Simulation summary

Pb3CGe2 (I-4m2) was studied in r²SCAN, where its N(E) within ~0.2 eV of EF equals 0.266 states/eV per atom. Within MACE-MPA-0 (machine-learned potential), trigonal Ti3Nb2HfN6 (P312) is found to have an elastic stiffness constant C44 of 106.4 GPa, a Poisson's ratio (Voigt–Reuss–Hill average) of 0.302, a polycrystalline P-wave velocity of 7.816 km/s, a transverse acoustic velocity vT in polycrystalline form of 4.162 km/s and a ΘD (elastic) of 629.6 K. Within PBEsol, cubic InY3N (Pm-3m) is found to have an isotropically averaged Drude plasma energy of 3.145 eV, a direction-averaged ρλ of 22.92 10⁻¹⁶ Ω m², a Poisson's ratio (Voigt–Reuss–Hill average) of 0.202, a polycrystalline P-wave velocity of 5.554 km/s, a transverse acoustic velocity vT in polycrystalline form of 3.393 km/s and a ΘD (elastic) of 400.7 K. Within r²SCAN, α-Ga2O3 (R-3c) (+4.5% uniaxial strain along [1-100], other dimensions held) (remark: without LO-TO splitting) is found to have an ω_max(Γ) of 664 cm⁻¹. In the lab, Ga2O3 (corundum, R-3c) shows a highest zone-centre phonon of 686.7 cm⁻¹ (film, Raman scattering). Within r²SCAN, cubic AgAuNi2 (Fm-3m) (in the unit cell of Ni2AuSn) (remark: without LO-TO splitting) is found to have an ω_max(Γ) of 192 cm⁻¹. Within PET-MAD-S 1.6 (machine-learned potential), tetragonal Hg2Mg2Ca (I4/mmm) (in the unit cell of CaMg2Au2) is found to have a lowest ω_opt(Γ) (< 0 if imaginary) of 58.65 cm⁻¹. Within r²SCAN+rVV10, galena (PbS) (Fm-3m) (+1.5% shear strain between [110] and [001]) (remark: without LO-TO splitting) is found to have an ω_max(Γ) of 67 cm⁻¹. As measured, unstrained PbS (Fm-3m) has a highest zone-centre phonon of 65 cm⁻¹ (at 300 K). Within LDA, tetragonal BiIr2Hf2Sb (P-4m2) is found to have a mh* (harmonic average over directions) of 0.193 m_e, a modulus of rigidity (Hill average) of 69.80 GPa, an E_VRH of 184.2 GPa, an elastic stiffness constant C11 of 265.4 GPa and an elastic stiffness constant C12 of 119.7 GPa.